LDA run on 4H-SiC, +2% isotropic strain within the (0001) plane finished: reciprocal of the direction-averaged inverse hole effective mass = 0.536 m₀, strain energy = 15.09 meV/atom, mean in-plane normal stress in the tension-positive convention = 11.52 GPa [lab value: unstrained SiC (4H, P63mc): hole mass 1 m_e (density-of-states)]
GLLB-SC run on Ge₂N₂O (#44), uniaxial [010] strain of +3%, laterally clamped finished: electron effective mass = 0.33 m₀
PET-OMat-S (machine-learned potential) run on Li₂AgPb intermetallic (#216) finished: formation energy = -0.29 eV atom⁻¹
PET-OMAD-S (machine-learned potential) run on ZrTa₃Si₄C₈ (#119) finished: G_VRH = 63.75 GPa, Young's modulus (Voigt–Reuss–Hill average) = 172.3 GPa, single-crystal elastic constant C11 = 330.0 GPa, single-crystal elastic constant C12 = 96.30 GPa, single-crystal elastic constant C13 = 148.4 GPa, single-crystal elastic constant C33 = 296.1 GPa
AM05 run on Mo2Co (Fm-3m) finished: mean atomic volume = 15.1 Å³/atom
PBEsol run on CoNiCuAl₃ intermetallic (#63) finished: mean atomic volume = 12.2 Å³/atom
r2SCAN run on indium gallium aluminum antimonide (InGa₂AlSb₄) (#25), -1% [100] uniaxial strain finished: strain energy = 0.756 meV/atom, stress along the uniaxial loading direction (positive for tension) = -0.808 GPa
PBE run on GaAl₂Bi₃ intermetallic (#44) (remark: doubtful: it includes the strain energy of another functional's geometry) finished: formation energy = 0.04 eV atom⁻¹
GFN1-xTB (tight binding) run on WMoS₂Se₂ (#187), (0001) biaxial strain, ε∥ = +3%, ε⊥ = 0 (remark: doubtful: it relaxed to a cell whose proportions differ from the given one's by over 8%) finished: strain energy = 19.06 meV/atom, mean in-plane normal stress in the tension-positive convention = 5.312 GPa
PBE run on WMo intermetallic (#65), +1.5% [001] uniaxial strain (remark: doubtful) finished: strain energy = 3.354 meV/atom
PBEsol run on PtSn4 (Ccce), -1.5% uniaxial strain along [001] finished: mean atomic volume = 23.3 Å³/atom [lab value: unstrained PtSn4 (Ccce): volume 23.39 Å³/atom (diffraction)]
LDA run on ScB₃N₄ (#44) finished: mean atomic volume = 9.9 Å³/atom
HSE06@PBE run on Ga2B2N3As (Pmm2), at 2 GPa finished: calculated minimum direct band gap = 1.530 eV
HSE06 run on bismuth iron aluminum oxide (Bi₂FeAlO₆) (#146) finished: highest spin moment of any atom = 4.196 Bohr magnetons
GW (G₀W₀@PBE) run on antifluorite Rb2O (Fm-3m) finished: calculated band gap = 2.64 eV
PET-OMat-S (machine-learned potential) run on Ba2HgTeO6 (Fm-3m) finished: longitudinal wave velocity of the polycrystalline aggregate = 4.460 km/s, shear sound speed (polycrystalline) = 2.109 km/s, θD from elastic constants = 281.7 K
EAM (force field) run on hexagonal close-packed Al, initially HCP finished: mean atomic volume = 17.0 Å³/atom [lab value: Al (Fm-3m): volume 16.41 Å³/atom (diffraction)]
CHGNet 0.3.0 (machine-learned potential) run on zinc-blende CuCl (F-43m), started as zinc blende finished: θD from elastic constants = 142.9 K [lab value: Debye temperature 240 K (sphalerite, 300 K)]
PBEsol run on CdHgSTe (#160), at 1 gigapascals (remark: without LO-TO splitting) finished: highest-frequency Γ mode without LO–TO splitting = 264 cm⁻¹
GFN1-xTB (tight binding) run on TaTi4C5 (R-3m) finished: mean atomic volume = 9.4 Å³/atom
HSE03 run on Pb₃Zn₂SeTe₄ (#12) finished: calculated band gap = 0.66 eV
r2SCAN run on ZrTiO4 (Pmmm), -1% uniaxial strain along [001] finished: calculated band gap = 2.30 eV [lab value: unstrained ZrTiO4 (alloy, Pbcn): band gap 3.65 eV (diffuse reflectance at room temperature)]
Tersoff (force field) run on SiC₂ (#164), +1% isotropic strain within the (0001) plane finished: mean atomic volume = 9.5 Å³/atom
PBE run on gallium scandium nitride (GaScN₂) (#187) finished: mean atomic volume = 12.5 Å³/atom
PBE run on Pt₆FeNi₇ intermetallic (#123), fixed Mn₆FeNi₇ cell finished: mean nearest-neighbour distance = 2.508 angstrom, mean radius of the first coordination shell around the platinum site = 2.613 angstrom
PET-OMat-S+D3(BJ) (machine-learned potential) run on InGa3O6 (Cm), -1% uniaxial strain along [100] finished: mean atomic volume = 11.6 Å³/atom
WC run on Zn3S2Se (I-4m2), -1.5% biaxial strain in the (001) plane finished: reciprocal of the direction-averaged inverse hole effective mass = 0.308 m₀, strain energy = 2.897 meV/atom, mean in-plane normal stress in the tension-positive convention = -1.390 GPa
r2SCAN run on SbBN₂ (#160), fixed AlBN₂ cell finished: DOS near EF (about ±0.2 eV) = 0.105 states/eV per atom
PBEsol run on AuSbSSe (#38), at 1 gigapascals finished: mean atomic volume = 20.9 Å³/atom
MACE-MPA-0 (machine-learned potential) run on CoTi₂ intermetallic (#225) finished: lowest q = 0 optical phonon frequency ν_opt (minus sign if imaginary) = 200.8 cm⁻¹
revTPSS run on lithium iron palladium oxide (Li₃Fe₃PdO₈) (#166), (0001) biaxial strain, ε∥ = +1.6%, ε⊥ = 0 finished: highest spin moment of any atom = 4.035 Bohr magnetons
HSE06@PBE run on GeSiC2 (P-6m2), -1% uniaxial strain along [0001] finished: calculated band gap = 2.06 eV